Calculated properties

At the PBEsol level, In₆N₅P (space group P3m1, No. 156) (remark: without LO-TO splitting) shows a highest Γ-point phonon frequency of 552 cm^-1. According to EAM (force field), hcp silver ((0001) biaxial strain, ε = -3%) (remark: without LO-TO splitting) has a highest Γ-point phonon frequency of 167 cm^-1. According to Stillinger-Weber (force field), HgZn2SeTe2 (space group P3m1) (-1.2% biaxial strain in the (0001) plane) (remark: without LO-TO splitting) has a highest Γ-point phonon frequency of 309 cm^-1. According to SevenNet-l3i5 (machine-learned potential), brannerite-type thorium titanate (under uniaxial strain of +3% in the [001] direction, other dimensions fixed) (remark: without LO-TO splitting) has a highest Γ-point phonon frequency of 703 cm^-1. Experimentally, unstrained ThTi2O6 (brannerite (monoclinic), C2/m) has a highest zone-centre phonon of 765 cm⁻¹ (ceramic, Raman spectroscopy). According to PBE, delta-TiH2 (space group Fm-3m) (-2.25% biaxial strain in the (110) plane, other dimensions held) (remark: without LO-TO splitting) has a highest Γ-point phonon frequency of 1367 cm^-1. According to PET-OMAD-S (machine-learned potential), Pb₃Sn (space group C2/m, No. 12) (remark: doubtful; without LO-TO splitting) has a highest Γ-point phonon frequency of 85 cm^-1. According to PBEsol, zirconium monosilicide (space group Cmmm, No. 65) (remark: without LO-TO splitting) has a highest Γ-point phonon frequency of 329 cm^-1. According to PBEsol, LiLaIn₆ (space group P4/mmm, No. 123) (uniaxial strain ε = +2% along [110]) (remark: doubtful: the k-mesh, or the interpolation on it, may be too coarse; without LO-TO splitting) has a highest Γ-point phonon frequency of 225 cm^-1. At the MACE-MPA-0 (machine-learned potential) level, ordered Al₀.₂₅In₀.₇₅ (space group Pm3̄m, No. 221) (remark: without LO-TO splitting) shows a highest Γ-point phonon frequency of 138 cm^-1. According to PBE, SrPbO₂ (space group P4/mmm, No. 123) (remark: without LO-TO splitting) has a highest Γ-point phonon frequency of 233 cm^-1. At the PBEsol level, HfSiC₂ (space group P3m1, No. 156) (remark: without LO-TO splitting) shows a highest Γ-point phonon frequency of 853 cm^-1. At the PBEsol level, VSi (space group Cmmm, No. 65) (remark: without LO-TO splitting) shows a highest Γ-point phonon frequency of 429 cm^-1.